Calculated properties

Q: What does DFT-LDA give for Cu$_7$Al (Fm$\bar{3}$m) (remark: doubtful: it includes the strain energy of another functional's geometry)?
A: The formation energy is -0.09 eV/atom.

Q: What does DFT (PBEsol) give for MnNi$_2$As (P4/mmm)?
A: The lattice constant a is 3.571 Å, the lattice constant c is 3.637 Å, the density is 8.852 g/cm³, the mean distance to the nearest neighbour is 2.525 Å, the shortest distance from Ni to its first shell of neighbours is 2.525 Å and the longest distance from Ni to its first shell of neighbours is 2.549 Å.

Task: estimate the HSEsol result for Li$_2$CaGe (Fm$\bar{3}$m).
Answer: calculated smallest direct gap 0.348 eV, shear modulus (Hill average) 32.09 GPa, Young's modulus (Hill average) 76.75 GPa, elastic constant C11 75.64 GPa, elastic constant C12 25.24 GPa and elastic constant C44 37.73 GPa

In experiments on unstrained Si3N4 (Fd-3m), the band gap is 5.05 eV.
Task: estimate the r2SCAN+rVV10 result for beta-Si$_3$N$_4$ (under uniaxial strain of -2.4% in the [0001] direction).
Answer: calculated smallest direct gap 5.391 eV

Task: estimate the DFT (PBEsol) result for LuScRh$_2$Te$_2$ (P$\bar{4}$m2) (remark: without LO-TO splitting).
Answer: highest zone-center phonon 231 cm-1

Q: What does HSE06 hybrid DFT give for NiAg$_3$O$_6$ (Cmmm) (at the lattice parameters of NiCu$_3$O$_6$)?
A: The density of states within about 0.2 eV of the Fermi level is 0.487 states/eV per atom.

Task: estimate the MACE-MPA-0 (machine-learned potential) result for Sc$_2$In$_2$AlN$_5$ (R$\bar{3}$m) (ordered R$\bar{3}$m structure with 25% unlike-atom pairs).
Answer: volume 11.5 Å³/atom

Task: estimate the SCAN result for BaTiSe$_3$ (P6$_3$/mmc) (under uniaxial strain of +2% in the [0001] direction).
Answer: density of states within about 0.2 eV of the Fermi level 0.232 states/eV per atom

Q: What does r2SCAN meta-GGA give for CrNbZn$_4$ (F$\bar{4}$3m)?
A: The density of states within about 0.2 eV of the Fermi level is 0.317 states/eV per atom, the spin polarisation near the Fermi level is -93.96 % and the largest spin moment on one atom is 3.206 μB.

Task: estimate the HSE06 hybrid DFT result for PdPbS$_2$Te (C2/m).
Answer: calculated smallest direct gap 0.896 eV

Task: estimate the HSE06+D3 result for NbSeSH (R3m) (under uniaxial strain of -1.5% in the [11$\bar{2}$0] direction) (remark: doubtful).
Answer: electron effective mass 0.62 m_e

Task: estimate the PET-MAD-S 1.6 (machine-learned potential) result for PbZn$_3$S$_2$Se$_2$ (Pmm2).
Answer: volume 24.5 Å³/atom

Q: What does DFT (PBEsol) give for Ir1 Nb1 O6 Sr2 (Fm-3m)?
A: The bulk modulus is 197 GPa.

Experimentally, C4H2N4S4 (C2/c) at ambient pressure has a volume of 15.05 Å³/atom (291 K, diffraction).
Q: What does HSE06+D3 give for C4H2N4S4 (C2/c) (at 4.5 GPa)?
A: The volume is 12.0 Å³/atom.

Task: estimate the MACE-MPA-0 (machine-learned potential) result for Mg$_2$SiSe$_4$ (P$\bar{3}$m1).
Answer: formation energy -0.89 eV/atom

Q: What does r2SCAN meta-GGA give for SrCaAu$_2$Pb$_2$ (P$\bar{3}$m1)?
A: The volume is 26.8 Å³/atom.

Task: estimate the SCAN+rVV10 result for CrFe2Ni5 (I4/mmm) (-3% biaxial strain in the (001) plane, other dimensions held).
Answer: density of states within about 0.2 eV of the Fermi level 0.840 states/eV per atom, spin polarisation near the Fermi level -3.95 % and largest spin moment on one atom 2.691 μB

Q: What does HSE12 give for SbOBr (P4/nmm) (under biaxial strain of +4.5% in the (001) plane)?
A: The calculated smallest direct gap is 2.714 eV and the hole mass (harmonic mean over directions) is 0.793 m_e.

Q: What does DFT (PBEsol) give for Hg3SnSe3Te (Amm2)?
A: The volume is 24.6 Å³/atom.

Task: estimate the DFT (PBEsol) result for TiTaGe$_2$Si$_2$ (F222).
Answer: lowest optical phonon at the zone centre (negative if imaginary) 110.4 cm⁻¹

Q: What does AM05 give for NaHgN$_3$O$_6$ (R3) (remark: doubtful)?
A: The hole mass (harmonic mean over directions) is 2.032 m_e.

Q: What does MACE-MPA-0 (machine-learned potential) give for Ag$_5$Sn$_2$ (P4/mmm) (remark: without LO-TO splitting)?
A: The highest zone-center phonon is 139 cm-1.

Q: What does DFT (PBEsol) give for LaPtAuZn$_2$ (P4/nmm)?
A: The formation energy is -0.65 eV/atom.

Q: What does HSE06 hybrid DFT give for LaSeBr (Pnma) (at the lattice parameters of LaSeCl)?
A: The calculated band gap is 1.79 eV.

Task: estimate the DFT (PBEsol) result for FePb$_2$TaO$_6$ (I4/m) (remark: not the ground state).
Answer: density 9.825 g/cm³, mean distance to the nearest neighbour 2.119 Å, lattice constant a 5.603 Å, lattice constant c 8.045 Å and mean distance from the Fe site to its 6 nearest neighbours 2.023 Å

Q: What does DFT (PBEsol) give for Mg2SiS4 (P-3m1) (+1% uniaxial strain along [11-20])?
A: The hole mass (harmonic mean over directions) is 2.169 m_e, the energy relative to the unstrained cell is 0.325 meV/atom and the uniaxial stress, positive in tension is 0.551 GPa.

Q: What does DFT-LDA give for ZrPdAuIn (F$\bar{4}$3m)?
A: The calculated band gap is 0.00 eV.

Q: What does r2SCAN meta-GGA give for Ba2Pt3CuSn4 (P-4m2) (at 1.5 GPa)?
A: The density of states within about 0.2 eV of the Fermi level is 0.469 states/eV per atom.

Task: estimate the vdW-DF-cx result for Fe2AuCo2NiGa2 (P-4m2).
Answer: magnetic moment 0.97 μB/atom

Task: estimate the PBEsol+D3 result for C$_4$H$_5$NO$_3$ (P2$_1$2$_1$2$_1$) (at p = 4 GPa).
Answer: calculated smallest direct gap 3.995 eV

Task: estimate the TASK result for Pb2CdBr6 (P-31m).
Answer: calculated smallest direct gap 4.423 eV

Task: estimate the DFT (PBEsol) result for Sr$_2$RhFeSi$_2$ (P$\bar{4}$m2).
Answer: volume 22.9 Å³/atom